DFT results

MACE-MPA-0 (machine-learned potential) gives rhombohedral V2Cr3Ru (#166) a volume of 13 Å³ per atom. As measured, CrB2 (P6/mmm) has a volume of 7.82 Å³/atom (diffraction). r2SCAN gives CrB2 (R-3m) a volume of 8 Å³ per atom. r2SCAN gives rhombohedral ordered Ti0.5Hf0.5N (#166) a volume of 11 Å³ per atom. PBEsol gives tetragonal Pb3CdSe4 (#123) a volume of 27 Å³ per atom. SG4 predicts that orthorhombic TiSi (#65) (uniaxial strain ε = +1.5% along [001]) has a volume of 14 Å³ per atom. HISS predicts that Ta3Pd2PtIn3 (P-62m) has a volume of 18 Å³ per atom. Experimentally, C4H8N2S2 (C2/c) at ambient pressure has a volume of 9.57 Å³/atom (273 K, diffraction). rVV10 predicts that monoclinic C4H8N2S2 (#15) (at 2 gigapascals) has a volume of 9 Å³ per atom. HSE06 gives monoclinic ordered GaAsSe1.5Te1.5 (#10) (uniaxial strain ε = +1% along [010]) a volume of 26 Å³ per atom. As measured, unstrained CoPt3 (Pm-3m) has a volume of 14.06 Å³/atom (diffraction). PBEsol gives cubic CoPt3 (#221) (+1% (110) biaxial strain) a volume of 14 Å³ per atom. HSE06 predicts that cubic Hf3Sn (#223) has a volume of 22 Å³ per atom. When unstrained C10H10O2S2 (C2/c) is measured, the volume is 10.54 Å³/atom (153 K, diffraction). rVV10 gives monoclinic C10H10O2S2 (#15) (-1.5% (010) biaxial strain) a volume of 10 Å³ per atom. r2SCAN predicts that cubic Hf2Fe6B (#225) has a volume of 12 Å³ per atom. rev-vdW-DF2 gives Hf2ZrSe4Te2 (Cm) (at 6 GPa) a volume of 23 Å³ per atom. r2SCAN+rVV10 predicts that VNi2Al (P4/mmm) (-1% biaxial strain in the (001) plane) has a volume of 12 Å³ per atom. r2SCAN predicts that tetragonal Ta8Ru3Cu (#123) has a volume of 16 Å³ per atom. MACE-MPA-0 (machine-learned potential) predicts that monoclinic Y8CoAg2 (#12) (uniaxial strain ε = -0.75% along [001]) has a volume of 27 Å³ per atom. r2SCAN+SOC gives La6In2SnGe (F222) a volume of 31 Å³ per atom. rev-vdW-DF2 predicts that TaW2ReS8 (Cm) (+2% uniaxial strain along [001]) has a volume of 18 Å³ per atom. PBEsol gives tetragonal ZrMn2Zn3 (#123) (-2% (001) biaxial strain) a volume of 15 Å³ per atom. PET-OMat-S (machine-learned potential) predicts that Ta2Mo4C3 (C2/m) (C2/m order with 44% unlike pairs) has a volume of 13 Å³ per atom. SOGGA predicts that Ta2Ga (I4/mmm) has a volume of 17 Å³ per atom. PBEsol predicts that monoclinic BiSbTe2O7 (#15) has a volume of 16 Å³ per atom. PET-MAD-S 1.6+D3(BJ) (machine-learned potential) predicts that tetragonal ordered In0.875Ga0.125Sb (#115) (uniaxial strain ε = -1.6% along [110]) has a volume of 34 Å³ per atom. SevenNet-0 (machine-learned potential) predicts that orthorhombic Ru5Ni3 (#65) has a volume of 13 Å³ per atom. r2SCAN+D3(BJ) gives trigonal SbS (#164) a volume of 26 Å³ per atom. PBEsol gives trigonal Ga2Al4As3Sb3 (#156) a volume of 26 Å³ per atom. MACE-MPA-0 (machine-learned potential) gives trigonal La2Au6Al (#164) (uniaxial strain ε = +0.8% along [0001]) a volume of 22 Å³ per atom. HSE06 predicts that trigonal Dy2O2Se (#164) has a volume of 17 Å³ per atom. r2SCAN+D3(BJ) predicts that Hf3Ti2Se9Te (P3m1) (-1.5% uniaxial strain along [11-20]) has a volume of 24 Å³ per atom. PBEsol gives triclinic Zn6S2Te3Se (#1) (at 4 gigapascals) a volume of 22 Å³ per atom. HSE06 gives NiAs-type BaO (#194) (-0.8% (11-20) biaxial strain) a volume of 20 Å³ per atom. r2SCAN predicts that monoclinic Nb8Ni3Pd (#12) has a volume of 16 Å³ per atom.